Calculated properties

Task: estimate the r2SCAN result for Ir6AgPt in P4/mmm.
Answer: average volume per atom 14.6 Å³/atom

Q: What does PBEsol give for Ca2CuO3 in Immm (at 15 GPa)?
A: The average volume per atom is 11.0 Å³/atom.
In experiments on Ca2CuO3 (Immm) at ambient pressure, the volume is 12.56 Å³/atom (diffraction).

Task: estimate the EAM (force field) result for Pd2Co3 in P-3m1.
Answer: average volume per atom 12.8 Å³/atom

Task: estimate the r2SCAN result for Ni3S in C2/m.
Answer: average volume per atom 11.7 Å³/atom

Task: estimate the PBEsol result for ZrHf4C4 in I4/m.
Answer: average volume per atom 13.7 Å³/atom

Task: estimate the PBEsol result for Co2BO3F in R-3c (remark: not the ground state).
Answer: average volume per atom 15.6 Å³/atom

Q: What does HSE06 give for Nb5Co2 in I4/mmm?
A: The average volume per atom is 15.6 Å³/atom.

Task: estimate the PBEsol result for InZn2Sb2 in I4/mmm.
Answer: average volume per atom 23.7 Å³/atom